| Compound | Space group | Case | Method | Remark | Result | expt. |
|---|---|---|---|---|---|---|
| Sr2CeMnO6 | P21/c | - | r2SCAN meta-GGA | - | Wulff shape elongation 1.01; flatness of the Wulff construction 1.01; percentage area of the main crystallographic form in the equilibrium habit 23 %; area-averaged γ of the equilibrium crystal shape (ECS) 1.07 J/m2; formation energy at a particle size of 5 nm -2.893 eV atom⁻¹; equilibrium morphology sphericity 0.94 | - |
| (10-12) C3 Hf2 Ta1 surface | #164 | - | r2SCAN meta-GGA | - | E_surf 1.75 J/m2 | - |
| Ca2Rh3Al5 | Ibam | - | r2SCAN meta-GGA | −0.87 eV on another face | r²SCAN adsorption energy of H -0.41 eV | - |
| Fe1 O4 Sr2 | #139 | - | r2SCAN+U | the magnetic order is undecided | maximum local magnetic moment 3.48 Bohr magnetons; saturation magnetization 0.50 T; unsigned degree of spin polarisation at E_F 100 %; magnetic energy difference ΔE = E_other − E_FM (lowest-energy other order) 3 meV per magnetic atom | ordered moment 3.5 μB (for Fe, the largest in a cycloid that falls to 1.9 μB, at 1.8 K, by neutron diffraction, on a powder) |
| (112) higher manganese silicide Mn4Si7 surface | - | spin-unpolarized | GGA-PBEsol | - | vacuum work function 4.62 eV | - |
| γ-Fe2WO6 | - | - | r2SCAN+U | - | maximum local magnetic moment 3.96 Bohr magnetons; saturation magnetization 0.00 T; magnetic energy difference ΔE = E_other − E_FM (lowest-energy other order) -97 meV per magnetic atom | - |
| (211) Cd1 Ge2 Sc2 surface | #127 | - | r2SCAN meta-GGA | - | vacuum work function 3.99 eV | - |
| Rh2O3(II)-type aluminum(III) oxide | - | - | r2SCAN meta-GGA | - | heat of formation -3.21 eV atom⁻¹ | Al2O3 (phase not stated): formation enthalpy -1676 kJ/mol (298.15 K) |
| orthorhombic bismuth orthotantalate | - | interstitial N atom | r2SCAN, against HSE06's band edges | - | donor energy level below the bottom of the conduction band 2.52 eV; acceptor ionization energy 2.55 eV; depth of the defect's deepest level from the nearer band edge 1.93 eV | - |
| magnesium difluoride | #225 | - | a learned potential, on a structure that the potential relaxed and DFT didn't | - | mean atomic volume of the structure optimised with a machine-learned potential and not with DFT 9.76 A^3/atom; formation energy from a machine-learning potential on its own relaxed structure without DFT relaxation -3.729 eV atom⁻¹; MLIP energy above competing phases (MLIP-relaxed structure, no DFT relaxation) 163 meV per atom | MgF2 (P42/mnm): volume 10.87 Å³/atom (diffraction); MgF2 (sellaite, P42/mnm): formation enthalpy -1124.2 kJ/mol (298.15 K) |
| (001) C1 Y3 surface | #71 | - | vdW-DF3-opt2 | - | E_surf 0.94 J/m2 | - |
| (100) Co3 Ga2 Ge2 surface | #71 | - | r2SCAN+rVV10 | - | vacuum work function 4.84 eV | - |
| In31 Nb1 P32 | #215 | - | r2SCAN meta-GGA | the magnetic order is undecided | net magnetic moment μ 0.03 μB/atom | - |
| tau-Sc2Ni21B6 | - | - | r2SCAN meta-GGA | - | maximum local magnetic moment 0.44 Bohr magnetons; saturation magnetization 0.05 T; unsigned degree of spin polarisation at E_F 13 %; magnetic energy difference ΔE = E_other − E_FM (lowest-energy other order) 10 meV per magnetic atom | - |
| As3 Hf2 K1 O12 | #167 | - | r2SCAN meta-GGA | - | crystal density 4.65 g/cm3; formation energy ΔE_cp relative to the most competing phases -43 meV per atom; cohesive energy 5.44 eV atom⁻¹ | - |
| zinc-blende boron monophosphide | #216 | Sn-on-P substitution | r2SCAN, against HSE06's band edges | - | acceptor ionization energy 0.79 eV; depth of the defect's deepest level from the nearer band edge 0.79 eV | - |
| Cu1 O8 W2 Y1 | #13 | - | DD-r2SCANH with spin-orbit coupling | - | calculated VBM–CBM gap 2.25 eV | - |
| iron monoxide | #119 | - | r2SCAN+U | - | net magnetic moment μ 0.00 μB/atom | - |
| cobalt(II) metasilicate | #61 | - | HSE06 hybrid DFT | - | calculated VBM–CBM gap 4.34 eV | - |
| (111) double perovskite strontium yttrium tantalate surface | - | - | r2SCAN meta-GGA | - | E_surf 1.26 J/m2 | - |
| Ba2TiO4 | P21/c | - | HSE06 hybrid DFT | - | calculated lowest direct bandgap 5.88 eV; crystal density 5.15 g/cm3; formation energy ΔE_cp relative to the most competing phases -41 meV per atom | density 5.3 g/cm³ (pycnometric) |
| (201) Cd1 O1 Sr3 surface | #123 | - | r2SCAN+rVV10 | - | vacuum work function 2.77 eV | - |
| HfTa3C4 | Pm-3m | (310) surface | DFT-LDA | - | E_surf 2.75 J/m2 | - |
| (100) Hf2 Ni1 P1 surface | #11 | spin-unpolarized | r2SCAN meta-GGA | - | vacuum work function 4.26 eV | - |